Calculated properties

When δ-YH2 (non-spin-polarized) is calculated with DFT (r2SCAN), the cell volume per atom is 11.7 A^3/atom. When YH2 (Fm-3m) is measured, the volume is 11.71 Å³/atom (diffraction). When Ba2Pt (Fm-3m) is calculated with DFT-PBE, the net magnetic moment μ is 0.00 μB/atom. When LaSrSe3 (#14) is calculated with r2SCAN+rVV10, the calculated density is 5.56 g/cm3, the decomposition energy ΔEd (compound minus competing phases) is 51 meV/atom and the atomization energy per atom is 4.99 eV per atom. We ran hybrid DFT (HSE06) on Th3Ce2N6H2 (#166) and found that its calculated E_gap is 2.14 eV. When AcCBr (#12) is calculated with r2SCAN+rVV10, the formation energy per atom is -1.25 eV per atom. We ran drift-diffusion with the PBEsol barrier (HSE06 oxide band edges) on TaC on 1.4 nm HfO2 and 0.4 nm SiO2, oxygen plane with 2 N, contact plane with 3 Ru and found that its Vth is 0.128 V and its channel sheet density Ns is 13.2 10¹²/cm². We ran DFT-PBE on CsBa3Si4 (P21/m) and found that its cell volume per atom is 33.5 A^3/atom. We ran DFT (r2SCAN) on KCa(CO3)F (P-6m2) and found that its cell volume per atom is 14.2 A^3/atom. Measurements on it find a volume of 14.32 Å³/atom (293 K, diffraction). When the Ce4B2C3N(001) surface (#38) is calculated with r2SCAN+rVV10, the surface energy per unit area is 1.05 J/m². We ran DFT-PBEsol on TiSnSb (Pnma) and found that its formation energy per atom is -0.33 eV per atom. When a native oxygen interstitial in Cu3LuBa2O6 (#123) is calculated with DFT (r2SCAN), the E_bind (single O interstitial) is 1.11 eV, the ΔV on adding one O atom is 0.7 Å^3, the difference in total cell magnetic moment (with minus without one interstitial O atom) is 0.00 Bohr magnetons and the absolute value of the volume change upon addition of a single oxygen atom is 0.7 Å^3. We ran r2SCAN+rVV10 on YNa3Cl6 (#5) and found that its formation energy per atom is -2.36 eV per atom. When SnGa5Ni4 (#156) is calculated with DFT (r2SCAN), the bulk modulus B0 is 137 GPa. We ran DFT (r2SCAN) on the (11-21) surface of Zr5Ir3Si (P63/mcm) and found that its surface energy per unit area is 1.65 J/m². When CaCsP (#166) is calculated with r2SCAN+rVV10, the formation energy per atom is -0.88 eV per atom. We ran a calculation of Eu²⁺'s light (r2SCAN+U ΔSCF and a learned potential's force constants) on KLiSiF6 (F-43m) and found that its emission linewidth of Eu²⁺ at T = 300 K is 284 meV. When Lu2CBr2 (#166) is calculated with r2SCAN+rVV10, the net magnetic moment μ is 0.00 μB/atom. When the hydrogen interstitial in GaK3O3 (#12) is calculated with r2SCAN, against HSE06's band edges, the deepest defect transition level, from the nearer of the VBM and CBM is 1.12 eV, the depth of the hydrogen interstitial donor level below the conduction band edge is 1.12 eV and the acceptor ionisation energy (EA − EV) is 3.21 eV. We ran DFT-PBE on the (0001) surface of Sr5Al9 (R-3m) (another cut) and found that its surface energy per unit area is 0.61 J/m². When NaYS2 (R-3m) is calculated with hybrid DFT (HSE06), the calculated E_gap is 3.27 eV. As measured, NaYS2 (R-3m) has an optical gap of 4.01 eV (at room temperature, from photoluminescence excitation spectra, on an Eu-doped single crystal). When K4Na6Ba2O7 (P-3m1) is calculated with DFT (r2SCAN), the net magnetic moment μ is 0.00 μB/atom. When WLi2O4 (#122) is calculated with DD-r2SCANH with spin-orbit coupling, the calculated E_gap is 8.50 eV. When WLi2O4 (R-3) is measured, the optical gap is 4.1 eV (direct-transition Tauc fit, Kubelka-Munk Tauc plot). When ZnRa2P2 (#72) is calculated with r2SCAN+rVV10, the net magnetic moment μ is 0.00 μB/atom. We ran DFT (r2SCAN) on Na4O5S (#82) and found that its net magnetic moment μ is 0.00 μB/atom.